Calculated properties

La₂Au₄AgGe₃ [P4̄m2, tetragonal], neutral V_Au (site 3 of 3), 30-atom cell
functional: DFT (PBEsol)
electronic DOS in a window of about ±0.4 eV centered on the Fermi energy: 0.444 states/eV per atom

(010)-oriented AgCu₆ surface [Immm, orthorhombic], 5.2 Å film
functional: vdW-DF-cx
WF: 4.27 eV

Zr₄C₃ [Cmmm, orthorhombic]
functional: PET-OMAD-S (machine-learned potential)
V/N: 14.5 A^3/atom

Ag₇Cu₂ [P3̄m1, trigonal], Pt_Ag (site 2 of 4), 1 in 28
functional: TM
electronic DOS in a window of about ±0.4 eV centered on the Fermi energy: 0.277 states/eV per atom

Cs₂PtCl₄ [P4/mmm, tetragonal], neutral V_Cl, 28-atom cell
functional: DFT (r2SCAN)
mean radial displacement of the defect's first coordination shell (positive outward): 0.068 Å
largest host-atom relaxation distance: 0.225 Å

HfSeTe [P1, triclinic], neutral V_Hf (site 1 of 5), 30-atom cell, from the pure elements
functional: DFT-LDA
remark: doubtful: it includes the strain energy of another functional's geometry
E_form: 4.70 eV

CaCdI₄ [C2/m, monoclinic], free-standing 2D crystal, 2 layers
functional: HSEsol
CBM depth below vacuum: 3.85 eV

FeBiO₄ [Cmmm, orthorhombic]
functional: DFT (PBEsol)
remark: doubtful
V/N: 11.8 A^3/atom

Sc₄GeC₂Bi [P6̄m2, hexagonal]
functional: vdW-DF2
electronic DOS in a window of about ±0.4 eV centered on the Fermi energy: 0.317 states/eV per atom

GaAl3P2As2 [P3m1], (11-20) surface, 5.9 Å film
functional: DFT-LDA
E_vac − E_VBM: 5.66 eV

Sc2InF7 [Cmmm], Zr substituting for Sc, 1 in 8
functional: DFT (PBEsol)
total magnetic moment per cell: 0.995 Bohr magnetons
largest on-site spin moment: 0.246 Bohr magnetons

ordered Hf₀.₆Ti₀.₄S₀.₄Se₁.₆ [C2/m, monoclinic], free-standing 2D crystal, 2 layers
functional: HSE06+D3(BJ)
remark: doubtful: this k-mesh is coarse for a metal
CBM depth below vacuum: 5.18 eV

wolframite-type ScTaO4 [P2/c]
functional: G0W0+BSE
binding energy E_b of the lowest-energy direct exciton: 0.699 eV
excitation energy of the lowest-lying bright excitonic state: 5.493 eV
strong-absorption onset (α = 10 μm⁻¹): 5.382 eV
reflectivity R(λ = 589 nm): 14.84 %
refractive index at 589 nm: 2.253

(001)-oriented HoTiGe surface [P4/nmm, tetragonal], 7.6 Å film
functional: PBEsol+DMFT
maximum long-time d-shell magnetic moment in the paramagnetic phase: 0.382 Bohr magnetons
largest equal-time local magnetic moment of any d shell: 1.658 Bohr magnetons
quasiparticle mass enhancement: 1.366

(001)-oriented V₄Pd₅ surface [I4/mmm, tetragonal], 3.7 Å film
functional: DFT (r2SCAN)
WF: 4.43 eV

V₂WSiGe₅ [P1, triclinic]
functional: hybrid DFT (HSE06)
electronic DOS in a window of about ±0.4 eV centered on the Fermi energy: 0.292 states/eV per atom
enthalpy of mixing ΔH_mix from the C222 end members V₂WSi₆ and V₂WGe₆: 15.58 meV/atom

AuAgSb [F-43m], (110) surface, 18.2 Å film
functional: DFT (PBEsol)
WF: 4.70 eV

Hf₃PTe₃ [P2₁/m, monoclinic]
functional: DFT (PBEsol)
θ_D from elastic constants: 250.7 K

Bi2OS2 [Ibam], Sb substituting for Bi, 1 in 12
functional: r²SCAN+rVV10
calculated largest eigenvalue gap in the neighborhood of the Fermi level: 1.502 eV
calculated electronic gap between occupied and empty levels: 1.502 eV
lab value: undoped Bi2OS2 (tetragonal layered, CeOBiS2 type, P4/nmm): band gap 0.99 eV (powder, diffuse reflectance)

(110)-oriented L10 FeNi surface [P4/mmm, tetragonal], 10.5 Å film
functional: DFT (PBEsol)
nearest-neighbor distance averaged over all atoms: 2.454 Å
vertical distance between the film's topmost and bottommost nuclei: 8.765 Å
shortest interatomic distance: 2.428 Å

Ga₅AlN₆ [C222, orthorhombic]
functional: hybrid DFT (HSE06)
calculated largest eigenvalue gap in the neighborhood of the Fermi level: 3.418 eV
calculated electronic gap between occupied and empty levels: 3.418 eV

FrZnI3 [Cmc21], (010) surface, 22.1 Å film
functional: DFT (r2SCAN)
E_vac − E_VBM: 6.18 eV

IrRhZnGa [F4̄3m, cubic]
functional: SevenNet-l3i5 (machine-learned potential)
V/N: 14.0 A^3/atom

LaPtIn₃ [I4mm, tetragonal]
functional: DFT (PBEsol)
electronic DOS in a window of about ±0.4 eV centered on the Fermi energy: 0.459 states/eV per atom